First-principles data

Lu2O2S (space group P-3m1, #164); DFT-PBEsol; calculated band gap Eg: 2.84 eV [expt.: optical gap 4.48 eV (at an unstated temperature, by diffuse reflectance, on a powder)]
perovskite KTaO3, under biaxial strain of +1.6% in the (111) plane; PBE0; calculated band gap Eg: 4.12 eV [expt.: KTaO3 (Pm-3m): band gap 3.5 eV (n-type)]
RbOH (space group P2_1/m, #11), under biaxial strain of +1.6% in the (001) plane; DFT-PBEsol; calculated band gap Eg: 2.90 eV
Sb2Te3 (space group R-3m, #166), -0.75% strain applied along the [11-20] axis; DFT-HSE06 (remark: doubtful: the step to a band edge, which was taken from another method's bands, may not hold here); calculated band gap Eg: 0.00 eV [expt.: unstrained Sb2Te3 (rhombohedral, R-3m): band gap 0.3 eV]
ordered Mg0.5Zn0.5HfO3 (space group R3, #146); HSE06@PBE; calculated band gap Eg: 6.35 eV
Sr3P4 (space group Fdd2, #43), +4.5% strain applied along the [001] axis; HSE06@PBE; calculated band gap Eg: 1.51 eV
Au6CdZrSe6 (space group R3, #146); WC+SOC; calculated band gap Eg: 0.36 eV
rock-salt RbBr, under biaxial strain of +1.5% in the (110) plane; DFT (LDA); calculated band gap Eg: 4.10 eV [expt.: unstrained RbBr (Fm-3m): band gap 7.5 eV (at an uncertain temperature)]